DFT results

| Formula | Symmetry | System | measured | Method | Remark | Result |
|---|---|---|---|---|---|---|
| CaPd2As2 | I4/mmm, no. 139 | -4.5% isotropic strain within the (001) plane | - | DFT-PBEsol | without LO-TO splitting | highest zone-center phonon 253 cm-1 |
| LiZnSb | P4/nmm, no. 129 | +1% isotropic strain within the (100) plane | - | rev-vdW-DF2 | doubtful | density of states within about 0.2 eV of the Fermi level 0.082 states/eV per atom |
| NbWS2Se2 | - | sheet, -0.8% biaxial strain in its plane | - | PET-MAD-S 1.6 (machine-learned potential) | - | energy relative to the unstrained cell 1.568 meV/atom; mean in-plane stress, positive in tension -0.990 N/m |
| Ga2AlP2N | P3m1, no. 156 | - | - | DFT-PBE | doubtful | elastic constant C44 48.96 GPa; Poisson's ratio (Hill average) 0.292; Vickers hardness (empirical estimate) 6.951 GPa; longitudinal speed of sound in a polycrystal 6.361 km/s; transverse speed of sound in a polycrystal 3.445 km/s; elastic Debye temperature 442.6 K |
| ordered W0.5Mo0.5Ru3 | P-6m2, no. 187 | +2% isotropic strain within the (0001) plane | - | DFT-PBEsol | - | strain normal to the (0001) plane -1.252 % |
| α-cristobalite SiO2 | P4_12_12, no. 92 | +0.75% isotropic strain within the (001) plane | unstrained SiO2 (phase not stated): band gap 9.0 eV (indirect) | HSE03 | - | calculated band gap 7.06 eV |
| rock-salt TaC | - | -0.8% isotropic strain within the (001) plane | - | DFT-PBE | - | lowest optical phonon at the zone centre (negative if imaginary) 522.2 cm⁻¹ |
| WVSSe3 | P3m1, no. 156 | at the lattice parameters of WMoSSe3 | - | PBE+D3(BJ) | - | mean distance to the nearest neighbour 2.464 Å; mean distance from the V site to its 6 nearest neighbours 2.472 Å |
| ZnS | P6_3/mmc, no. 194 | - | ZnS (8-layer polytype, P63mc): volume 19.71 Å³/atom (diffraction) | PET-MAD-S 1.6 (machine-learned potential) | - | volume 16.4 Å³/atom |
| Sc2GaAlO6 | R3, no. 146 | - | - | DFT-PBEsol | - | formation energy -3.04 eV/atom |
| ZrI4 | P-43m | - | - | mBJ | doubtful | electron effective mass 2.17 m_e |
| NaCl-type KI | - | uniaxially strained by -1.5% along [110] | unstrained KI (rocksalt, Fm-3m): band gap 6.0 eV | PBEsol+D3(BJ) | - | calculated band gap 4.01 eV |
| MnNiCl2I2 | Cm, no. 8 | uniaxially strained by +1.6% along [001] | - | DFT (LDA) | - | volume 23.0 Å³/atom |
| Ti2HfCN2 | I4/mmm, no. 139 | uniaxially strained by -3% along [001] | - | DFT-r2SCAN | - | density of states within about 0.2 eV of the Fermi level 0.343 states/eV per atom; energy relative to the unstrained cell 18.89 meV/atom; uniaxial stress, positive in tension -20.38 GPa |
| SrBaHf2O6 | P4/mmm, no. 123 | - | - | DFT-PBEsol | - | volume 14.0 Å³/atom |
| Zr4N4SO | Cm | on the lattice of Ti4N4SO | - | DFT-PBE | doubtful: a control may not isolate what it is meant to, or may not be quite as described | calculated smallest direct gap 2.547 eV |
| LiBeSb | P6_3mc, no. 186 | - | - | DFT-PBEsol | without LO-TO splitting | highest zone-center phonon 462 cm-1 |
| GeSi7 | R3m | -1.5% biaxial strain in the (0001) plane | - | DFT (LDA) | - | calculated smallest direct gap 1.495 eV |
| Ti4PtAl7 | Pmmm, no. 47 | - | - | DFT-PBEsol | doubtful: it includes the strain energy of another functional's geometry | formation energy -0.53 eV/atom |
| ordered TiS0.5Se1.5 | P3m1, no. 156 | - | - | PBE+D3(BJ) | - | formation energy -1.06 eV/atom |
| HAsSe3 | R-3, no. 148 | - | - | DFT-r2SCAN | doubtful: it includes the strain energy of another functional's geometry | formation energy 0.34 eV/atom |
| TiSiO4 | P6_3mc, no. 186 | - | - | r2SCANh | - | calculated smallest direct gap 5.359 eV |
| Cr6CoCu | P-6m2, no. 187 | - | - | DFT-r2SCAN | doubtful: it includes the strain energy of another functional's geometry | formation energy 0.55 eV/atom |
| MgZnAsBr | R3m | - | - | MACE-MPA-0 (machine-learned potential) | - | volume 28.6 Å³/atom |
| ordered Cd0.5Zn0.5F2 | I4_1/amd, no. 141 | - | - | DFT-PBE | - | electron effective mass 0.37 m_e |
| GeSi2 | C2/m, no. 12 | -1.5% isotropic strain within the (001) plane | - | PW91 | - | energy relative to the unstrained cell 5.310 meV/atom; mean in-plane stress, positive in tension -2.619 GPa |
| CaTiFe4 | F-43m, no. 216 | at the lattice parameters of CaZrFe4 | - | rev-vdW-DF2 | doubtful | density of states within about 0.2 eV of the Fermi level 0.770 states/eV per atom; spin polarisation near the Fermi level 19.49 %; largest spin moment on one atom 1.794 μB |
| Hf3SiO8 | Immm, no. 71 | - | - | DFT-r2SCAN | - | hole mass (harmonic mean over directions) 1.713 m_e |
| InN | F-43m, no. 216 | - | InN (wurtzite, P63mc): Debye temperature 660 K (calorimetric, calorimetry) | DFT-PBE | - | transverse speed of sound in a polycrystal 2.805 km/s; elastic Debye temperature 369.9 K |
| Mo4S3Se4Te | Cm, no. 8 | uniaxially strained by -1.6% along [010] | - | PET-MAD-S 1.6+D3(BJ) (machine-learned potential) | - | volume 20.0 Å³/atom |
| HfNbN2 | Cm, no. 8 | -1% isotropic strain within the (001) plane | - | DFT-r2SCAN | - | density of states within about 0.4 eV of the Fermi level 0.293 states/eV per atom; energy relative to the unstrained cell 2.026 meV/atom; mean in-plane stress, positive in tension -4.336 GPa |
| rutile-type TeO2 | - | - | volume 14.50 Å³/atom (diffraction) | DFT-PBEsol | - | volume 14.4 Å³/atom |